Within PET-OMat-S (machine-learned potential), trigonal Au-Pd-In compound AuPd3In4 (P3m1, no. 156) is found to have a V/N of 20.1 A^3/atom.
Y3Fe4Co9B2 (P6/mmm) was studied in GGA-PBE, where its largest single-site spin moment (m_max) equals 2.570 μB.
orthorhombic InAl3P2As2 (Pmm2, no. 25) (+1.5% (010) biaxial strain) was studied in PBE0@PBE, where its computed electronic band gap equals 2.45 eV.
Within GGA-PBEsol, C15 LaRh2 (remark: doubtful) is found to have a N(E) within ~0.2 eV of E_F of 0.498 states/eV per atom.
trigonal WMoS2Se2 (P3m1, no. 156) (-1% (0001) biaxial strain) was studied in GFN1-xTB (tight binding), where its E_strained − E_unstrained equals 2.216 meV/atom and its average in-plane stress (σ_xx + σ_yy)/2 (tensile > 0) equals -1.989 GPa.
Within GGA-PBE, monoclinic CoPtGeSi (P21, no. 4) (+2.4% strain along the [100] axis, no transverse cell relaxation) is found to have a N(E) within ~0.2 eV of E_F of 0.575 states/eV per atom, an E_strained − E_unstrained of 5.282 meV/atom and an applied uniaxial stress (σ > 0 for tension) of 4.862 GPa.
orthorhombic PbSiCSn (Pmm2, no. 25) was studied in MS2 (remark: doubtful: it includes the strain energy of another functional's geometry), where its formation energy per atom equals 0.46 eV atom⁻¹.
When WC (P-6m2) is measured, the C33 is 972 GPa (single crystal), the C44 is 328 GPa (single crystal), the Poisson's ratio is 0.21 (ceramic), the longitudinal speed of sound is 7.18 km/s (ceramic, 98.5% dense, sound velocity measurement), the transverse speed of sound is 3980 m/s and the Debye temperature is 621 K (calorimetric, per gram-atom of alloy, low-temperature heat capacity). Within GGA-PBEsol, hexagonal WC (P-6m2, no. 187) is found to have an elastic stiffness c33 of 991.3 GPa, an elastic stiffness c44 of 320.3 GPa, a Poisson's ratio from the Hill-averaged bulk and shear moduli of 0.210, a longitudinal sound velocity v_l (polycrystalline) of 7.165 km/s, a transverse elastic wave velocity in the polycrystal of 4.339 km/s and an elastic Debye temperature θ_D of 655.6 K.
trigonal Pt-Co-Ni compound PtCo2Ni (P3m1, no. 156) was studied in GGA-PBEsol, where its magnetic moment per atom equals 1.10 μB per atom.
Within GGA-PBE, Ru (P = 6 GPa) is found to have a N(E) within ~0.2 eV of E_F of 0.779 states/eV per atom and an average Fermi velocity of 6.696 10⁵ m/s.
Within HSEsol, Gd2O3 (P-4m2) is found to have a largest single-site spin moment (m_max) of 6.849 μB.
When ZnSe (F-43m) is measured, the band gap is 2.7 eV (p-type). Within HSE06+D3(BJ), ZnSe (P4/nmm) (-1.5% biaxial strain in the (001) plane) is found to have a computed direct band gap of 2.624 eV.
Within GGA-PBEsol, orthorhombic Co-Ni-Cu-Al compound CoNi2CuAl4 (Pmmm, no. 47) (+1.5% [001] uniaxial strain) is found to have a V/N of 11.9 A^3/atom.
Within r²SCAN, WZ AlAs is found to have a softest optical mode frequency at q = 0 (negative if unstable) of 76.77 cm-1.
Within GGA-PBEsol, orthorhombic CdZnH2F2 (Cmmm, no. 65) (P = 5 GPa) is found to have a d_max from F to its first coordination shell of 1.929 Å and a volume change of -6.029 %.
Within PBE+D3(BJ), hexagonal ZnGeN2 (P-6m2, no. 187) (keeping the ZnSiN2 lattice) is found to have an average nearest-neighbour interatomic distance of 1.812 Å and an average of the 3 shortest interatomic distances from the Ge site of 1.812 Å.